We ran r²SCAN+rVV10 on Na2Sr3O4 in R-3m and found that its volume is 15.8 Å³/atom.
When Mo$_{7}$Ta$_{16}$CrO$_{48}$ in #1 is calculated with r²SCAN+U, the volume is 11.9 Å³/atom.
We ran r²SCAN+rVV10 on La4Ir9B2 in P-3m1 and found that its volume is 16.9 Å³/atom.
We ran r²SCAN on BiB$_{2}$AsO$_{6}$ in #198 and found that its volume is 12.7 Å³/atom.
We ran HSE on Y2Ge2O7 in P41212 and found that its volume is 13.1 Å³/atom. In experiments on it, the volume is 13.01 Å³/atom (295 K, diffraction).
When OsRu$_{3}$Si$_{4}$ in #229 is calculated with r²SCAN, the volume is 12.4 Å³/atom.
When MgAg$_{2}$Cl$_{4}$ in #227 is calculated with r²SCAN+rVV10, the volume is 23.3 Å³/atom.
When vaterite-type YBO$_{3}$ in #15 is calculated with r²SCAN, the volume is 10.9 Å³/atom. Measurements on YBO3 (Cmcm) find a volume of 10.89 Å³/atom (diffraction).
When GaFe$_{9}$ in #83 is calculated with r²SCAN, the volume is 11.9 Å³/atom.
When Zr6AuSn2 in P-62m is calculated with r²SCAN+rVV10, the volume is 22.2 Å³/atom.
When Ni2TiSi2O8 in P21 is calculated with r²SCAN+U, the volume is 10.7 Å³/atom.
When MgLi$_{2}$Na$_{2}$B$_{4}$ in #164 is calculated with r²SCAN+rVV10, the volume is 14.6 Å³/atom.
We ran r²SCAN on GeO2 in Ia-3d and found that its volume is 15.8 Å³/atom. Measurements on GeO2 (P42/mnm) find a volume of 9.22 Å³/atom (diffraction).
We ran r²SCAN on Th$_{3}$AsN$_{3}$ in #12 and found that its volume is 20.7 Å³/atom.
When GaLa$_{3}$Se$_{6}$ in #36 is calculated with r²SCAN+rVV10, the volume is 29.2 Å³/atom.
When Mn12Tl3Al14 in P4/mmm is calculated with r²SCAN, the volume is 16.1 Å³/atom.
When InLiSiTe$_{4}$ in #17 is calculated with r²SCAN+rVV10, the volume is 32.9 Å³/atom.
We ran r²SCAN on K3W5O15 in P4/mbm and found that its volume is 12.8 Å³/atom.
We ran r²SCAN on Al$_{4}$Ga$_{2}$In$_{3}$As$_{9}$ in #44 and found that its volume is 24.5 Å³/atom.
We ran r²SCAN on LiSrBiMoO6 in R3 and found that its volume is 12.6 Å³/atom.
When Ta$_{2}$Zn$_{4}$O$_{9}$ in #165 is calculated with r²SCAN+rVV10, the volume is 10.8 Å³/atom.
When Hg$_{3}$Os$_{4}$Zr$_{6}$ in #139 is calculated with r²SCAN, the volume is 19.2 Å³/atom.
We ran r²SCAN on CoMn$_{2}$Sb in #129 and found that its volume is 14.7 Å³/atom.
We ran r²SCAN+rVV10 on Cd$_{2}$BiTe$_{4}$ in #166 and found that its volume is 35.6 Å³/atom.